First-principles data

compound  space group  case  theory  remark  result  lab value
Ag  -  film, in (111) orientation,, ca. 9 Å thick, outermost silver exchanged for iron  GGA-PBEsol  -  net spin moment 1.5 Bohr magnetons per atom  -
orthorhombic TiMoN2  Pmm2, no. 25  neutral nitrogen vacancy (next to 4 Mo and 2 Ti), 32-atom supercell  GGA-PBEsol  -  density of states N(E) averaged over approximately EF ± 0.4 eV 0.301 states/eV per atom  -
triclinic Ta3NbO10  P1, no. 1  -  GGA-PBEsol  doubtful  electron band mass 3.06 mₑ  -
cubic PtInGa  F-43m, no. 216  (110) surface, 4.4 Å thick  GGA-PBE  -  vacuum work function 4.1 eV  -
rhombohedral AlB4N5  R3m, no. 160  -  PET-OMat-S (machine-learned potential)  -  bulk modulus B 306 GPa  -
monoclinic VF4  P21/c, no. 14  freestanding sheet, 1-layer-thick film  PBE+D3(BJ)  -  cleavage energy Ecl 0.2 J/m2  -
YScN2  P4/nmm  (100) surface, 8.4 Å film  PET-MAD-S 1.6+D3(BJ) (machine-learned potential)  -  surface energy 2.8 J/m2  -
RhNiAl2  P4/mmm  (110) surface, 4.1 Å film  optB88-vdW  doubtful: it includes the strain energy of another functional's geometry  surface energy 1.9 J/m2  -
La  -  film, in (0001) orientation,, ca. 9 Å thick, outermost lanthanum exchanged for scandium  GGA-PBE  doubtful: the average over energy may be far from the value at the Fermi level itself, and can even change the other way  density of states N(E) averaged over approximately EF ± 0.2 eV 3.381 states/eV per atom  -
HfGa  P-6m2  (11-20) surface, 9.4 Å film  RPBE  -  vacuum work function 3.0 eV  -
PdTe2  -  film, in (10-10) orientation,, ca. 10 Å thick, outermost tellurium exchanged for sulfur  GGA-PBEsol  -  vacuum work function 5.5 eV  -
FeB-type HfSi  -  -  PET-OMat-S (machine-learned potential)  -  average volume per atom 17 Å³/atom  volume 16.97 Å³/atom (diffraction)
trigonal LaScTe3  P3m1, no. 156  freestanding sheet, 2-layer  HSE  doubtful  E_vac − E_VBM 3.9 eV  -
Ge3S5Se  -  sheet  revPBE  -  theoretical electronic band gap 0.7 eV  -
orthorhombic Sn2CGe  Pmn21, no. 31  (100) surface, 3.9 Å thick  GGA-PBEsol  -  nearest-neighbor distance averaged over all atoms 2.217 angstrom; slab thickness d between the centres of the outermost atoms 3.412 angstrom; minimum atomic pair distance r_min 2.066 angstrom  -
fluorite-type Al2Cu  -  -  GGA-PBEsol  -  lattice constant a 5.729 angstrom; ρ 4.150 g/cm3; nearest-neighbor distance averaged over all atoms 2.481 angstrom; minimum atomic pair distance r_min 2.481 angstrom  Al2Cu (θ, I4/mcm): density 4.27 g/cm³
AlGaCl6  C2  sheet, 2 layers  PBE0@PBE  -  electron affinity (EA) 3.2 eV  -
tetragonal AuPS4  I-4, no. 82  mercury atom occupying a gold lattice site, 1 of 4 replaced  r²SCAN  doubtful  lattice constant a 6.424 angstrom; unit cell dimension c 6.900 angstrom  -
monoclinic Hf5C2N3  C2/m, no. 12  neutral interstitial boron, 30-atom cell, μi = μi(pure element)  GGA-PBEsol  -  defect formation enthalpy ΔHf 3.4 eV  -
rhombohedral CsSbF6  R-3, no. 148  (11-20) surface, 4.1 Å thick  PET-OMAD-S (machine-learned potential)  -  surface energy 0.1 J/m2  -
rhombohedral Au5Sb  R32, no. 155  neutral antimony vacancy, supercell size: 24 atoms, chemical potential limit: Sb-rich  GGA-PBEsol  -  defect formation enthalpy ΔHf 0.7 eV  -
SnMgO2  -  sheet  WC  doubtful  E_vac − E_VBM 5.2 eV  -
monoclinic In2GaAsSb2  Cm, no. 8  -  GGA-PBEsol  -  lattice constant a 7.633 angstrom; lattice parameter b 13.27 angstrom; unit cell dimension c 4.393 angstrom; ρ 5.636 g/cm3; nearest-neighbor distance averaged over all atoms 2.611 angstrom; Ga–neighbour distance averaged over the 4 closest atoms 2.597 angstrom  -
monoclinic Al2Se3  Cc, no. 9  -  WC  -  theoretical largest Eg near the Fermi energy 1.889 eV; theoretical ε(lowest unoccupied) − ε(highest occupied) 1.889 eV  band gap 3.1 eV (α, monoclinic)